{"compound": "Pt5Al", "space_group": "P4/mmm, #123", "system": "(110) slab, 5.9 Å film", "method": "DFT (r2SCAN)", "density of electronic states g(E) within roughly 0.2 eV on either side of the Fermi level [states/eV per atom]": 1.042}
{"compound": "Bi2Te3-type In2Te3", "space_group": "R-3m, #166", "method": "optB88-vdW", "cell volume per atom [Å³ per atom]": 32, "experiment": "In2Te3 (F-43m): volume 35.18 Å³/atom (diffraction)"}
{"compound": "ordered AlP0.125As0.375Sb0.5", "space_group": "Pm, #6", "system": "neutral vacant aluminum site (site 5 of 8), 32-atom cell, from the pure elements", "method": "hybrid DFT (HSE06)", "remark": "doubtful: it includes the strain energy of another functional's geometry", "formation energy [eV]": 3.1}
{"compound": "Y2Ir4NiGa3", "space_group": "C222, #21", "system": "iron replacing iridium (site 1 of 3), 1 in 12", "method": "DFT (PBEsol)", "substitution energy [eV]": 0.8}
{"compound": "Ga5AlN6", "space_group": "Pmm2", "system": "neutral Al vacancy, 48-atom cell", "method": "B3LYP", "computed largest eigenvalue gap in the neighborhood of the Fermi level [eV]": 1.276, "computed HOMO-LUMO gap [eV]": 1.246, "total magnetization of the cell [μB]": 3, "maximum spin magnetic moment on a single atom [μB]": 0.553}
{"compound": "YInI6", "space_group": "C2, #5", "system": "2D sheet, 1 layer", "method": "r2SCAN+D3(BJ)", "E_vac − E_VBM [eV]": 6.8}
{"compound": "PtCoO2", "space_group": "R-3m, #166", "system": "phosphorus replacing cobalt, 1 in 7", "method": "DFT (r2SCAN)", "unit-cell parameter a [Å]": 2.827, "cell length c [Å]": 17.83, "⟨dNN⟩ (dopant site, 6-fold coordination) [Å]": 1.736, "relative change in volume per atom [%]": 0.603}
{"compound": "LaH2Cl", "space_group": "R-3m, #166", "method": "r2SCAN+D4", "effective mass of electrons [mₑ]": 2.53}